1. ilmenite-type CoMnO3: r2SCAN+U ΔEf -1.68 eV/atom
2. SrAgAsO4 in P21: hybrid DFT (HSE06) ΔEf -1.72 eV/atom
3. Na3ScF6 (sodium scandium fluoride) in R3: DFT (r2SCAN) ΔEf -3.54 eV/atom
4. Ca3GaN3 (calcium gallium nitride) in P63/m: r2SCAN+rVV10 ΔEf -1.02 eV/atom
5. Ta2As4O15 in P21: DFT (r2SCAN) ΔEf -1.78 eV/atom
6. CuPdTe4 (copper palladium telluride) in P2/m: r2SCAN+rVV10 ΔEf -0.18 eV/atom
7. GeTeSe in P21/m: r2SCAN+rVV10 ΔEf -0.10 eV/atom
8. La3YSc4O12 (lanthanum yttrium scandium oxide) in Pm: DFT (r2SCAN) ΔEf -3.83 eV/atom
9. LaAgO2 (lanthanum silver oxide) in R-3m: DFT (r2SCAN) ΔEf -2.38 eV/atom
10. Pt5ZnAs (platinum zinc arsenide) in P4/mmm: DFT (r2SCAN) ΔEf -0.35 eV/atom
11. Bi15InV16O64 (bismuth indium vanadium oxide) in I-4m2: DFT (PBEsol) ΔEf -2.01 eV/atom
12. YbAu2In in Fm-3m: r2SCAN+rVV10 ΔEf -0.72 eV/atom
13. stannite Cu2CdGeSe4 in I-42m: DFT (r2SCAN) ΔEf -0.42 eV/atom
14. LaZnC (lanthanum zinc carbide) in C2/m: DFT (PBEsol) ΔEf -0.22 eV/atom
15. Sn5S6 (tin sulfide) in C2/m: r2SCAN+rVV10 ΔEf -0.43 eV/atom
16. SrYScTe4 in P2/m: HSE06+D3 ΔEf -1.66 eV/atom
17. TiTaSe in P4/nmm: vdW-DF-cx ΔEf -0.48 eV/atom
18. zinc-blende CdS: r2SCANh ΔEf -0.84 eV/atom [experiment: formation enthalpy -147.6 kJ/mol (powder, 298 K, oxide melt drop solution calorimetry)]
19. Na3Ba3Au2 in P-62m: DFT (r2SCAN) ΔEf -0.40 eV/atom
20. GdFeO3 perovskite: DFT (r2SCAN) ΔEf -2.76 eV/atom [experiment: formation enthalpy -1360 kJ/mol (298.15 K, solid-state electrochemical cells and DSC)]
21. Nd2Ge2O7 in Fd-3m: DFT (r2SCAN) ΔEf -2.70 eV/atom
22. Hf5TiN6 (hafnium titanium nitride) in C2/m: DFT (r2SCAN) ΔEf -1.91 eV/atom
23. Sr2CdIn3 intermetallic in Cm: r2SCAN+rVV10 ΔEf -0.57 eV/atom
24. Ti2CuSb3 in P-4m2: DFT (r2SCAN) ΔEf -0.33 eV/atom
25. SrGeO2 in Pmmn: r2SCAN+rVV10 ΔEf -2.28 eV/atom
26. HgSn2As2 in R-3m: r2SCAN+rVV10 ΔEf 0.02 eV/atom
27. Ni15CoSi8O32 in C2/m: r2SCAN+U ΔEf -2.05 eV/atom
28. La12Y11BiO24(O2)12 in Cm: DFT (r2SCAN) ΔEf -3.06 eV/atom
29. Tb2Ti2O7 in Fd-3m: HSEsol ΔEf -3.60 eV/atom
30. Ru2Rh3 intermetallic in C2/m: DFT (r2SCAN) ΔEf 0.04 eV/atom
31. ZrVGe in I4/mmm: DFT (r2SCAN) ΔEf -0.76 eV/atom
32. Sr2La8TiSi5O26 in P1: DFT (r2SCAN) ΔEf -3.56 eV/atom